DFT results

rhenium ditelluride, neutral vacant Te site (site 3 of 4) in a sheet, 36 atoms per supercell by LDA -> calculated largest eigenvalue gap in the neighborhood of the Fermi level 0.711 eV, calculated occupied-unoccupied gap 0.711 eV
monoclinic ordered Hf$_{0.5}$Zr$_{0.5}$O$_2$ in Pc by PBEsol -> cell parameter a 5.048 Å, b 5.026 Å, length of lattice vector c 5.231 Å, D$_{calc}$ 8.351 g cm⁻³, average nearest-neighbour interatomic distance 2.060 Å, β (conventional cell) 90.19 degrees
tetragonal ordered NbW$_{0.5}$Mo$_{0.5}$ in P4/mmm, (110) surface, 6.8 Å thick film by HSE06 -> calculated electronic band gap 0.00 eV
orthorhombic LiKO in Cmce, (001) surface, 12.8 Å thick film by PET-OMat-S (machine-learned potential) -> surface formation energy 0.73 J/m2
tetragonal cadmium silicon phosphide in I$\bar{4}$2d by r2SCAN -> V/N 21.2 Å³/atom
rhombohedral AlRuBa$_2$O$_6$ in R$\bar{3}$m, neutral vacant Al site (site 2 of 2), 40 atoms per supercell by r²SCAN+D3(BJ) (remark: not the ground state) -> M$_{tot}$ per cell 9 Bohr magnetons, maximum site-projected spin moment 1.642 Bohr magnetons
hexagonal WNiP$_2$ in P6$_3$/mmc by HSE06 -> DOS within ~0.2 eV of E$_F$ 0.186 states/eV per atom
trigonal Fe$_2$Cu$_2$Sr$_3$As$_4$ in P$\bar{3}$m1 by PBEsol -> DOS within ~0.4 eV of E$_F$ 0.533 states/eV per atom, spin polarization around the Fermi energy -38.61 %, maximum site-projected spin moment 2.149 Bohr magnetons
trigonal WZrC$_2$ in P3, Zr-site Hf (6-fold site), on 1 of 9 sublattice sites by PBEsol -> DOS within ~0.4 eV of E$_F$ 0.413 states/eV per atom
tetragonal trititanium aluminide in I4/mmm, Al-site Zn, on 1 of 9 sublattice sites by r2SCAN -> energy of substitution 0.58 eV
Fe6BSi2 in P31m by r2SCAN -> cell parameter a 6.158 Å, length of lattice vector c 2.929 Å
hexagonal aluminium oxide in P6$_3$/mmc, (10$\bar{1}$0) surface, 10.5 Å thick film by sX-LDA -> calculated min. direct gap 3.925 eV; vs measured: bulk Al2O3 (alpha (corundum), R-3c): optical gap = 8.7 eV (optical absorption)
hexagonal Mg$_4$Ca$_3$ in P6$_3$/m, neutral native Ca interstitial, supercell of 28 atoms, under magnesium-rich conditions by PBEsol -> formation energy 1.19 eV
skippenite (Bi$_2$Se$_2$Te) in R$\bar{3}$m, Bi-site Li, on 1 of 14 sublattice sites by HSE06+D3(BJ) -> energy of substitution 0.11 eV
monoclinic ordered In$_{0.125}$Ga$_{0.875}$P$_{0.625}$As$_{0.375}$ in Pm, P-site N (site 1 of 5), on 1 of 10 sublattice sites by LDA (remark: doubtful: it includes the strain energy of another functional's geometry) -> energy of substitution 0.98 eV
Mn2RhGa in F-43m, neutral Rh vacancy, 32-atom cell, from the pure elements by N12 (remark: not the ground state; doubtful: it includes the strain energy of another functional's geometry) -> formation energy -1.51 eV
cubic In$_2$La$_6$N in Fm$\bar{3}$m by r²SCAN+SOC -> E$_{form}$ -0.69 eV atom⁻¹
Cs2IrOCl5 in Cmcm, N substituting for O, 1 in 4 by GW (G0W0 from r²SCAN) (remark: doubtful) -> calculated largest eigenvalue gap in the neighborhood of the Fermi level 2.678 eV
trigonal SnPb$_2$S$_2$Te in P$\bar{3}$m1, (10$\bar{1}$0) surface, 3.7 Å thick film by PBEsol (remark: doubtful: the cell's symmetry or starting geometry may have kept it from a lower structure) -> conduction band minimum below the vacuum level 3.81 eV
Sr2PtPd3Si4 in C222, Ag substituting for Pd (4-fold site), 1 in 9 by GAM (remark: doubtful: it includes the strain energy of another functional's geometry) -> energy of substitution 1.65 eV
tetragonal Cu$_2$NiMo in P4mm, (110) surface, 3.7 Å thick film by MS-PBEl -> work function φ 4.40 eV
monoclinic Ta$_3$Te$_5$Se in Cm by r²SCAN+D3(BJ) -> DOS within ~0.4 eV of E$_F$ 0.362 states/eV per atom, polycrystalline shear modulus in the Voigt-Reuss-Hill approximation 26.58 GPa, Young's modulus E in the Hill approximation 65.25 GPa, mixing enthalpy with respect to C2/m TaTe$_2$ and C2/m TaSe$_2$ 1.503 meV/atom, ν (Hill average) 0.227
tetragonal Ga$_6$Sr in P4/nbm, (101) surface, 11.9 Å thick film by SevenNet-l3i5 (machine-learned potential) (remark: doubtful: the cells may differ in a second way, such as a distortion that only some of them made, so their differences needn't come from the stated change) -> surface formation energy 0.42 J/m2
orthorhombic Ga$_4$N$_2$PSb in Pmm2, neutral antisite Ga on the Sb sublattice, 32 atoms per supercell by v2-sregTM -> DOS within ~0.4 eV of E$_F$ 0.132 states/eV per atom
Pd2AuCu9 in P4/mmm, Pt substituting for Cu (site 2 of 4), 1 in 36 by SevenNet-0 (machine-learned potential) -> energy of substitution -0.06 eV
tetragonal Al$_3$Ag$_5$ in I4mm, Ag-site Li (site 2 of 4), with 10% lithium by r2SCAN -> cell parameter a 4.069 Å, length of lattice vector c 15.85 Å, average distance from the dopant site to its 12 nearest neighbors 2.810 Å, relative change in volume per atom -0.928 %
tetragonal Sn$_2$CdSe$_3$ in I4/mmm by HSE06 -> calculated electronic band gap 0.00 eV
trigonal SnInSb in P3m1 by r2SCAN -> cell parameter a 4.325 Å, length of lattice vector c 5.495 Å
orthorhombic Zr$_5$Si$_3$ in Fmmm, Si-site Ga (9-fold site), on 1 of 12 sublattice sites by LDA -> DOS within ~0.4 eV of E$_F$ 0.983 states/eV per atom
hexagonal GaMg$_2$ in P6$_3$/mmc, (0001) surface, 14.4 Å thick film by r2SCAN -> average nearest-neighbour interatomic distance 2.916 Å, film thickness (nucleus to nucleus) 11.77 Å, minimum atomic pair distance r$_{min}$ 2.907 Å
Ba2PdCuP2 in P-6m2, (11-20) surface, 6.2 Å film by GAM (remark: doubtful: it includes the strain energy of another functional's geometry) -> surface formation energy 0.57 J/m2
orthorhombic CuIr$_2$La$_2$ in Immm, (100) surface, 4.3 Å thick film by BEEF-vdW (remark: doubtful: it includes the strain energy of another functional's geometry) -> surface formation energy 1.00 J/m2